How well do first-principles methods describe M-type YTaO4?

Formation energy: calculated: DFT (LDA) -3.845 eV/atom; vdW-DF-cx -3.532 eV/atom; DFT (PBEsol) -3.368 eV/atom; SevenNet-l3i5 (machine-learned potential) -3.252 eV/atom; SOGGA11 -2.908 eV/atom; MACE-MPA-0 (machine-learned potential) -3.428 eV/atom; r²SCAN+rVV10 -3.613 eV/atom; r²SCANh -3.579 eV/atom; DFT (PBE) -3.257 eV/atom; SevenNet-0+D3(BJ) (machine-learned potential) -3.347 eV/atom; DFT (r2SCAN) -3.561 eV/atom; MACE-MPA-0+D3(BJ) (machine-learned potential) -3.481 eV/atom; hybrid DFT (HSE06) -3.391 eV/atom; SevenNet-l3i5+D3(BJ) (machine-learned potential) -3.306 eV/atom | lab: -2067 kJ/mol, or -3.571 eV/atom (formation enthalpy, powder, 298 K, oxide melt solution calorimetry)
Highest zone-center phonon (calculated without LO-TO splitting): calculated: DFT (PBEsol) 804.9 cm⁻¹; PET-OMAD-S (machine-learned potential) 802.6 cm⁻¹; r²SCAN+rVV10 824 cm⁻¹; DFT (r2SCAN) 820.4 cm⁻¹; PET-OMat-S (machine-learned potential) 794.1 cm⁻¹; PBE0 831.8 cm⁻¹; hybrid DFT (HSE06) 830.9 cm⁻¹; MACE-MPA-0 (machine-learned potential) 781.3 cm⁻¹ | lab: 825 cm⁻¹ (powder, Raman at room temperature)
Band gap: calculated: DFT (r2SCAN) 4.65 eV; TPSS 4.21 eV; mBJ 5.32 eV; DFT (PBEsol) 4.03 eV; GW (G0W0 from HSE06) 6.34 eV; hybrid DFT (HSE06) 5.74 eV; PBE0@PBE 6.63 eV; HSE03 5.40 eV; PBE0 6.46 eV; r²SCAN+D3(BJ)-ATM 4.66 eV; DFT (LDA) 3.98 eV; GW (G0W0 from r²SCAN) 6.36 eV; DD-RSH-CAM with spin-orbit coupling 6.95 eV; DFT (PBE) 4.05 eV | lab: 5.0 eV (transmittance)
Thermal expansion at 300 K: calculated: DFT (r2SCAN) 7.9 10⁻⁶/K; PET-OMAD-S (machine-learned potential) 7.246 10⁻⁶/K; DFT (PBEsol) 7.007 10⁻⁶/K | lab: 10 10⁻⁶/K (polycrystal, 298 to 1673 K, push-rod dilatometry)
Mean speed of sound: calculated: DFT (r2SCAN) 3.57 km/s | lab: 2.948 km/s (polycrystal, ultrasonic pulse echo)